Formula; Symmetry; System; Method; Remark; Result; experiment
Ba2Au6Ge3; P31m; neutral Au interstitial, 33-atom cell; r2SCAN+SOC; -; density of states within about 0.4 eV of the Fermi level 0.355 states/eV per atom; -
PtSc; -; (110)-cut slab, about 14 Å thick, with Ni for the outermost Pt; GAM; -; density of states within about 0.2 eV of the Fermi level 0.723 states/eV per atom; -
Ga7PdY2; #99; -; DFT (PBEsol); -; density of states within about 0.4 eV of the Fermi level 0.302 states/eV per atom; -
SnIn4O8; #12; neutral indium vacancy (4-fold site), 26-atom cell; revPBE0; doubtful; calculated widest gap near the Fermi level 2.717 eV; -
GaPdF6; #2; -; HSE06 hybrid DFT; doubtful: it includes the strain energy of another functional's geometry; formation energy -1.94 eV per atom; -
VMoS2TeSe; Pm; -; rev-vdW-DF2; -; "mean distance from Te to its 3 nearest neighbours 2.715 Å; mean distance from Se to its 3 nearest neighbours 2.523 Å"; -
GaNi2Ti(110) surface; #123; 6.4 Å film; DFT (PBEsol); doubtful; density of states within about 0.2 eV of the Fermi level 0.882 states/eV per atom; -
Ge3Si3N8; #174; hafnium-for-germanium substitution, 1 in 6; DFT (PBEsol); -; "onset of strong absorption (10 per μm) 4.422 eV; reflectance at 589 nm 15.87 %; refractive index at 589 nm 2.324; extinction coefficient at 589 nm 0.000; refractive index at 193 nm 2.720; extinction coefficient at 193 nm 0.913"; -
AlInSc2N4; #160; carbon-for-nitrogen substitution (next to 3 Al and 3 In), 1 in 16; TASK; -; largest spin moment on one atom 0.279 μB; -
AlGa4N3As2; P1; -; DFT (PBEsol); -; formation energy -0.42 eV per atom; -
FeNiNa2F7; #74; indium-for-nickel substitution, 1 in 4; DFT (PBEsol); not the ground state; "net spin moment of the cell 25 μB; largest spin moment on one atom 3.919 μB"; -
half-Heusler BiMgLi; -; -; DFT (PBEsol); -; "lattice constant a 6.747 Å; density 5.194 g/cm³; mean distance to the nearest neighbour 2.922 Å; mean distance from Bi to its 8 nearest neighbours 2.922 Å"; a = 6.74 Å (experimental value quoted from Pearson's Handbook)
AmI2; #14; bromine-for-iodine substitution (3-fold site), 1 in 16; r2SCAN meta-GGA; -; "net spin moment of the cell 56 μB; largest spin moment on one atom 6.750 μB"; -
TiCa2GeO6; #87; -; HSE06 hybrid DFT; -; "density 4.586 g/cm³; mean distance to the nearest neighbour 1.998 Å; lattice constant a 5.301 Å; lattice constant c 7.644 Å; mean distance from Ti to its 6 nearest neighbours 1.939 Å; mean distance from Ge to its 6 nearest neighbours 1.882 Å"; -
Ca3STe2(10-10) surface; #194; 11.0 Å film; PET-OMat-S (machine-learned potential); doubtful: the cells may differ in a second way, such as a distortion that only some of them made, so their differences needn't come from the stated change; surface energy 0.84 J/m²; -
WMg3N3; #63; -; r2SCAN meta-GGA; -; "lattice constant a 8.427 Å; lattice constant b 8.613 Å; lattice constant c 4.427 Å"; -
Ba2SeTe(100) surface; #59; 11.9 Å film; r2SCAN meta-GGA; -; surface energy 0.62 J/m²; -
In3Ni2; #164; vanadium-for-nickel substitution, 1 in 12; DFT (PBEsol); -; "density of states within about 0.4 eV of the Fermi level 0.432 states/eV per atom; spin polarisation near the Fermi level 6.10 %; largest spin moment on one atom 1.885 μB"; -
KTlAu2Te2; P-3m1; (11-20) surface, 9.3 Å film; DFT (PBEsol); -; electron affinity 3.19 eV; -
Pd3S; Cmcm; Cd substituting for Pd (10-fold site), 1 in 24; TM; -; density of states within about 0.4 eV of the Fermi level 0.531 states/eV per atom; -
GaInYLa(110) surface; #216; 5.3 Å film; r2SCAN+SOC; -; density of states within about 0.2 eV of the Fermi level 1.052 states/eV per atom; -
V2Co2O7(010) surface; #12; 4.2 Å film; HSE06 hybrid DFT; -; "mean distance to the nearest neighbour 1.751 Å; distance between the film's outermost nuclei 2.779 Å; shortest distance between two atoms 1.676 Å"; -
InGa5Al2As8; C2; -; DFT-LDA; doubtful: it includes the strain energy of another functional's geometry; energy of mixing from In3AlAs4 and Ga3AlAs4 in the I-42m structure 6.399 meV/atom; -
SnGe11; Pmm2; -; r2SCAN meta-GGA; -; density of states within about 0.4 eV of the Fermi level 0.030 states/eV per atom; -